Calculated properties

With HSE03, we obtain for Sc₅GeSe₅ (space group C2/m) a calculated Eg of 0.00 eV. Calculations on a sheet of LaGeI (space group P-3m1) (1 layer) with HSE06+D3(BJ) yield a calculated Eg of 0.00 eV. With DFT (PBEsol), we obtain for the (110) surface of Ba2V2O7 (space group C2/m) (18.5 Å film) a calculated Eg of 3.32 eV. When bulk Ba2V2O7 (P-1) is measured, the band gap is 3.09 eV (powder, UV-visible absorption edge). Calculations on ZrScPSe (space group R3m) with HISS yield a calculated Eg of 0.00 eV. With HSE12, we obtain for RhMo₂V₃(110) (space group P4/mmm) (8.6 Å film) a calculated Eg of 0.00 eV. With HSE06 hybrid DFT, we obtain for the (100) surface of TaNiSi (space group Pnma) (6.2 Å film) a calculated Eg of 0.00 eV. Calculations on MoV₁₀(001) (space group C2/m) (11.2 Å film) with HSE06 hybrid DFT yield a calculated Eg of 0.00 eV. With HSE06 hybrid DFT, we obtain for AuRuLa₄(100) (space group C2/c) (8.3 Å film) a calculated Eg of 0.00 eV. Calculations on RhCoLa₂O₆ (space group R3̄) with DFT (PBEsol) yield a calculated Eg of 0.00 eV. Calculations on TlLiKSb(112̄0) (space group R3m) (4.7 Å film) with HSE06 hybrid DFT yield a calculated Eg of 1.32 eV. With DFT-LDA, we obtain for InZr₃C(110) (space group C2/m) (8.4 Å film) a calculated Eg of 0.00 eV. Calculations on Ni₂Ti₂GeSi (space group Pmc2₁) with r²SCAN-L yield a calculated Eg of 0.00 eV. With HSE06 hybrid DFT, we obtain for Pd₄RuTi₃(110) (space group P4/mmm) (4.5 Å film) a calculated Eg of 0.00 eV. With DFT (PBEsol), we obtain for GaAg₂PdY₄(101̄0) (space group R3̄m) (7.2 Å film) a calculated Eg of 0.00 eV. With DFT (PBEsol), we obtain for CuNiNb₆(100) (space group I4/mmm) (6.9 Å film) a calculated Eg of 0.00 eV. Calculations on Ag₂BaGe₂ (space group Fmmm) with DFT (PBEsol) yield a calculated Eg of 0.00 eV. Calculations on CoIr₃ (space group Imm2) with r2SCAN meta-GGA yield a calculated Eg of 0.00 eV. With AM05, we obtain for Ag₅Au (space group P4/mmm) a calculated Eg of 0.00 eV. Calculations on Cu₂SrSe₂(112̄0) (space group P3̄m1) (10.3 Å film) with HSE06 hybrid DFT yield a calculated Eg of 1.80 eV. Calculations on YLa₄Mg₃ (space group P4/mmm) with HSE06 hybrid DFT yield a calculated Eg of 0.00 eV. With HSE06 hybrid DFT, we obtain for the (110) surface of Co3Cu (space group P4/mmm) (8.7 Å film) a calculated Eg of 0.00 eV. Calculations on the (110) surface of NbPd2 (space group I4/mmm) (7.1 Å film) with optB88-vdW yield a calculated Eg of 0.00 eV. With SCAN+rVV10, we obtain for PdKCsH₄(100) (space group I4̄m2) (15.2 Å film) a calculated Eg of 2.70 eV. Calculations on zirconium disulfide (space group R3̄m) with DFT-LDA yield a calculated Eg of 0.43 eV. In experiments on ZrS2 (1T octahedral layered, P-3m1), the band gap is 1.68 eV.